Simulation summary

Calculations on GeNbSi₂W₂ (No. 38) with HSE06 yield a volume of 14.9 Å³ per atom.
Calculations on Cs₆F₂O₈STe (No. 216) (+1.5% equibiaxial strain in (111)) with r²SCAN yield a volume of 25.3 Å³ per atom.
Calculations on AuTa₂ (No. 139) with r²SCAN yield a volume of 17.6 Å³ per atom.
With PBEsol, we obtain for BaS₃Ti (No. 221) a volume of 21.5 Å³ per atom. Experiment gives BaS3Ti (P63/mmc) a volume of 22.92 Å³/atom (diffraction).
Calculations on C₁₈H₁₂F₄ (No. 2) (-1% [010] uniaxial strain) with rVV10 yield a volume of 9.9 Å³ per atom. Experimentally, unstrained C18H12F4 (P-1) has a volume of 10.41 Å³/atom (183 K, diffraction).
With HSE06, we obtain for Hf₂N₅NbZr₂ (No. 166) a volume of 11.5 Å³ per atom.
Calculations on Pt₃SSe₅ (No. 157) with rev-vdW-DF2 yield a volume of 20.3 Å³ per atom.
Calculations on CoH₅La (No. 71) (under 6 GPa) with r²SCAN yield a volume of 8.3 Å³ per atom.
With r²SCAN, we obtain for B₄GaP₄Sb (No. 44) a volume of 14.4 Å³ per atom.
Calculations on Ba2Nb5O9 (P4/mmm) (+1% biaxial strain in the (001) plane) with PET-OMat-S (machine-learned potential) yield a volume of 14.0 Å³ per atom. As measured, unstrained Ba2Nb5O9 (P4/mmm) has a volume of 13.29 Å³/atom (diffraction).
Calculations on AgLa₅S₈ (No. 82) with PBEsol yield a volume of 22.5 Å³ per atom.
Calculations on B2 RuTi (-1.5% [111] uniaxial strain) with r²SCAN yield a volume of 14.4 Å³ per atom. Experimentally, unstrained RuTi (Pm-3m) has a volume of 14.42 Å³/atom (diffraction).